Calculated properties

Q: What does PBEsol give for InGaZnO4 (R3m) (remark: doubtful)?
A: The directional harmonic mean hole mass ⟨1/m_h*⟩⁻¹ is 1.008 mₑ.

Task: estimate the PBEsol result for Mn2Ir4HgGe (R-3m) (+1.5% biaxial strain in the (0001) plane).
Answer: magnetization M 1.02 μB/atom

Q: What does LDA give for GaIn2AsSb2 (P3m1, No. 156) (remark: without LO-TO splitting)?
A: The highest-frequency Γ mode without LO–TO splitting is 217 cm-1.

Task: estimate the RPBE result for NbNO (I41md) (at 4 GPa).
Answer: calculated min. direct gap 1.499 eV
Experimentally, NbNO (P21/c) has an optical gap of 2.1 eV (at an unstated temperature, on a film).

Q: What does PBE give for Bi2RuFeO6 (R3) (-3% uniaxial strain along [0001])?
A: The ⟨ε_⊥⟩ is 0.670 %.

Q: What does HSE06 give for ordered Cd0.5Hg0.5Se (P3m1, No. 156)?
A: The calculated min. direct gap is 0.581 eV.

Task: estimate the PET-OMAD-S (machine-learned potential) result for VTiSi4 (F222, No. 22).
Answer: volume per atom 13.1 Å3/atom

Q: What does PET-MAD-S 1.6 (machine-learned potential) give for ordered SrHf0.5Ti0.5O3 (Fm-3m, No. 225) (+1.6% biaxial strain in the (001) plane)?
A: The volume per atom is 13.2 Å3/atom.

Task: estimate the WC result for ordered Na0.5Li0.5S (P3m1, No. 156) (+0.75% biaxial strain in the (0001) plane).
Answer: directional harmonic mean hole mass ⟨1/m_h*⟩⁻¹ 1.445 mₑ

Q: What does r²SCAN0+D4 give for ordered Hg0.5Zn0.5Se0.5Te0.5 (R3m, No. 160) (-1.2% biaxial strain in the (0001) plane)?
A: The calculated min. direct gap is 1.336 eV.

Q: What does LDA give for Co4NbTi (F-43m, No. 216) (+1.5% biaxial strain in the (001) plane)?
A: The D(E) averaged from about 0.2 eV below to about 0.2 eV above E_F is 1.643 states/eV per atom, the near-E_F spin polarization is -0.34 % and the max. atomic spin moment m_s is 0.032 μ_B.

Q: What does PBE give for CuInO2 (P3m1) (at 4 GPa)?
A: The length of lattice vector a is 3.443 angstrom, the lattice constant c is 5.336 angstrom, the mass density is 6.377 g/cm^3, the nearest-neighbor distance averaged over all atoms is 2.064 angstrom and the mean In-site bond distance (CN = 4) is 2.122 angstrom.

Task: estimate the PET-OMAD-S (machine-learned potential) result for Pb2CGe (R3m, No. 160).
Answer: C44 19.67 GPa, Poisson's ratio (Hill) 0.339, speed of sound (longitudinal, polycrystalline) 2.983 km s⁻¹, transverse elastic wave velocity in the polycrystal 1.474 km s⁻¹ and Debye temperature from elastic wave velocities 169.4 K

Q: What does PBE+U give for Ca2GdBiO6 (Fm-3m)?
A: The volume per atom is 15.9 Å3/atom.

Task: estimate the SevenNet-0 (machine-learned potential) result for MoTaC2 (P4/mmm, No. 123).
Answer: formation enthalpy -0.26 eV per atom

Task: estimate the LAK result for BeAgSb (P63mc, No. 186).
Answer: D(E) averaged from about 0.2 eV below to about 0.2 eV above E_F 0.056 states/eV per atom